Simulation summary

At the r²SCAN level, double perovskite IrCaSr2O6 shows a volume of 13.8 Å³ per atom.
According to r2SCAN+rVV10, the yttrium indium nitride Y4InN3 (space group #194) has a volume of 17.7 Å³ per atom.
According to r2SCAN+rVV10, the cesium thallium tantalum iodide Cs15TlTa8I48 (space group #8) has a volume of 41.8 Å³ per atom.
At the r²SCAN level, the scandium rhenium oxide Sc6ReO12 (space group #148) shows a volume of 11.3 Å³ per atom.
According to HSE06+D3, the scandium carbide Sc4C3 (space group #220) has a volume of 12.7 Å³ per atom.
At the r²SCAN level, the Sc-Co-Ru compound Sc2Co3Ru (space group #194) shows a volume of 14.3 Å³ per atom.
At the r²SCAN level, the Lu-Cu-Ga compound Lu3Cu3Ga8 (space group #71) shows a volume of 16.7 Å³ per atom.
At the r²SCAN level, the Ti-Mn-Au compound Ti3Mn2Au (space group #164) shows a volume of 15.9 Å³ per atom.
According to r2SCAN+U, SrCa3V4P8O32 (space group #12) has a volume of 12.1 Å³ per atom.
According to r2SCAN+rVV10, Sr2CaO3 (space group P-3m1) has a volume of 15.8 Å³ per atom.
According to r2SCAN+rVV10, ordered CaSe0.5S0.5 (space group #122) has a volume of 32.7 Å³ per atom.
At the r²SCAN level, the rhenium germanide ReGe2 (space group #62) shows a volume of 15.4 Å³ per atom.
At the r²SCAN level, the niobium ruthenium boride Nb2RuB2 (space group #128) shows a volume of 11.8 Å³ per atom.
According to r²SCAN, the iron tin silicide Fe64SnSi63 (space group #221) has a volume of 10.2 Å³ per atom.
At the r2SCAN+rVV10 level, Nb3SiTe6 (space group #62) shows a volume of 26.1 Å³ per atom. In the lab, it shows a volume of 25.47 Å³/atom (diffraction).
According to r2SCAN+rVV10, spinel CdLu2S4 has a volume of 23.9 Å³ per atom. When it is measured, the volume is 23.41 Å³/atom (diffraction).
At the r²SCAN level, pyrite-type CdS2 shows a volume of 21.3 Å³ per atom.
According to r2SCAN+rVV10, Ag2ZnGeSeS3 (space group Cm) has a volume of 21.9 Å³ per atom.
According to r²SCAN, the hafnium gallium nitride Hf3GaN (space group #63) has a volume of 16.3 Å³ per atom.
According to r2SCAN+rVV10, Hf11N12 (space group P-1) has a volume of 11.9 Å³ per atom.
According to r2SCAN+rVV10, Tm4AsS3 (space group #221) has a volume of 20.5 Å³ per atom.
At the r²SCAN level, Ca8La (space group I4/mmm) shows a volume of 42.9 Å³ per atom.
According to r²SCAN, Ag2Au2In (space group C2/c) has a volume of 18.2 Å³ per atom.
At the r2SCAN+rVV10 level, the strontium indium oxide Sr3InO (space group #221) shows a volume of 27.8 Å³ per atom.
At the r²SCAN level, the Sr-Pd-Zn compound SrPdZn (space group #74) (no spin) shows a volume of 20.8 Å³ per atom.
According to r²SCAN, AlZn2O2N (space group #29) has a volume of 11.3 Å³ per atom.
At the r²SCAN level, the W-Mo compound W4Mo5 (space group #139) shows a volume of 15.8 Å³ per atom.
According to r²SCAN, the Ta-Mo-Mn compound Ta4MoMn (space group #123) has a volume of 16.3 Å³ per atom.
According to r²SCAN, NbSb3O7 (space group #20) has a volume of 14.8 Å³ per atom.
According to HSEsol, CrVO4-type InPO4 (space group Cmcm) has a volume of 11.9 Å³ per atom. Experiment gives it a volume of 11.75 Å³/atom (diffraction).
According to r2SCAN+rVV10, BiSnSe2Br (space group C2/m) has a volume of 30.0 Å³ per atom.
At the r²SCAN level, the titanium niobium boride Ti3Nb2B6 (space group #65) shows a volume of 10.3 Å³ per atom.